B3AlP2Sb2 (P3m1, No. 156) by DFT (PBEsol) -> V/N 17 Å³/atom
HfSiO4 (I41/amd), +1% biaxial strain in the (100) plane by r2SCAN meta-GGA -> c-axis length 6.031 Å, theoretical density 6.844 g cm⁻³, mean nearest-neighbour distance 1.710 Å, shortest Si–neighbor distance in the first coordination shell 1.629 Å, longest Si bond length in the first coordination shell 1.630 Å, (100) out-of-plane strain -0.499 %; vs experiment: unstrained HfSiO4 (hafnon (zircon type), I41/amd): a = 6.572, c = 5.963 Å (synthetic); unstrained HfSiO4 (hafnon, zircon type, I41/amd): density 6.976 g/cm³ (from X-ray cell)
Cd3Hg2Zn3S8 (P3m1, No. 156) by DFT (PBEsol) -> V/N 23 Å³/atom
ZnSbO2I (P21/m, No. 11) by r2SCAN meta-GGA (remark: doubtful: it relaxed to a cell whose proportions differ from the given one's by over 8%) -> aggregate shear-wave velocity VS 1.639 km s⁻¹, Debye temperature ΘD from the average sound velocity 194.1 K
ScCu2NiB (P4/mmm), on the lattice of ScIr2NiB by DFT-LDA -> theoretical band gap 0.0 eV
ZrMo3Ga2C2 (P3m1, No. 156) by DFT (PBEsol) (remark: without LO-TO splitting) -> highest Γ-point phonon frequency 656 cm⁻¹
TiZr3 (Pmm2) by HSE06 hybrid DFT (remark: doubtful: it includes the strain energy of another functional's geometry) -> E_f 0.1 eV atom⁻¹
VPt (P4/mmm), +2% biaxial strain in the (001) plane, other dimensions held by HSE12s+SOC -> electronic DOS in a window of about ±0.2 eV centered on the Fermi energy 0.469 states/eV per atom, ⟨vF⟩ 6.295 10⁵ m/s, strain energy 21.63 meV/atom, half-trace of the in-plane stress tensor (compression negative) 12.03 GPa
Rh3MgIn2 (P-3m1) by DFT (PBEsol) -> E_f -0.5 eV atom⁻¹
Li2CaMgBrCl5 (P1, No. 1) by DFT (PBEsol) -> V/N 22 Å³/atom
CaMgTi2O6 (R3) by HSE06 hybrid DFT -> E_f -3.2 eV atom⁻¹
In2AlGaS4 (I-42m, No. 121) by DFT (PBEsol) (remark: without LO-TO splitting) -> highest Γ-point phonon frequency 446 cm⁻¹
Zr3GeO8 (I-42m, No. 121), sheared by +0.75% between the [001] and [110] axes by rigid-ion Morse (force field) -> strain energy -0.269 meV/atom, shear stress component -0.991 GPa
stannite Cu2ZnGeSe4, uniaxial [100] strain of -3.6% by DFT-LDA -> minimum optical phonon frequency ω_min at the Γ point (imaginary modes negative) 60.29 cm⁻¹
Pb2Sn2SeTe3 (R3m, No. 160), (0001) plane strained biaxially by +1% by HSE06 hybrid DFT (remark: doubtful: the cells may differ in a second way, such as a distortion that only some of them made, so their differences needn't come from the stated change; without LO-TO splitting) -> highest Γ-point phonon frequency 138 cm⁻¹
NbGeAs (I4mm, No. 107) by TM -> electronic DOS in a window of about ±0.2 eV centered on the Fermi energy 0.453 states/eV per atom, ⟨vF⟩ 6.203 10⁵ m/s
Ir2Ni2GeSi (P4mm, No. 99) by MACE-MPA-0 (machine-learned potential) -> G_VRH 50.23 GPa, E_VRH 140.1 GPa, elastic stiffness constant C11 277.7 GPa, elastic stiffness constant C12 220.4 GPa, elastic stiffness constant C13 163.8 GPa, elastic stiffness constant C33 349.8 GPa
Ga2Al2BP5 (R3m), on the lattice of Ga2Al2BAs5 by PET-OMAD-S (machine-learned potential) (remark: without LO-TO splitting) -> highest Γ-point phonon frequency 644 cm⁻¹
In7N3As3Sb (Imm2, No. 44), uniaxial [001] strain of -1.6% by HSE06 hybrid DFT -> V/N 23 Å³/atom
CaAuAl (P-62m, No. 189), same cell size and shape as CaCuAl by DFT (PBEsol) -> electronic DOS in a window of about ±0.2 eV centered on the Fermi energy 0.569 states/eV per atom
Nb2CSeTe (Cm, No. 8) by PBEsol+DMFT -> largest paramagnetic-state d-shell local moment at long times 0.000 Bohr magnetons, maximum instantaneous local moment of a d shell 1.692 Bohr magnetons, m*/m_band 1.060
SrCrF6 (R-3, No. 148) by r2SCAN meta-GGA -> theoretical density 3.518 g cm⁻³, mean nearest-neighbour distance 1.902 Å, unit-cell parameter a 5.303 Å, c-axis length 14.74 Å, average distance from the Sr site to its 6 nearest neighbors 2.441 Å
Ag3AuSe2 (R32), +2% uniaxial strain along [11-20] by HSE06 hybrid DFT -> theoretical minimum direct band gap 1.180 eV, strain energy 0.750 meV/atom, tension-positive uniaxial stress 0.549 GPa; vs experiment: unstrained Ag3AuSe2 (I4132): band gap 0.9 eV (powder, diffuse reflectance)
TeO3 (R-3c), +2.4% biaxial strain in the (0001) plane by HSE06 hybrid DFT -> theoretical minimum direct band gap 2.772 eV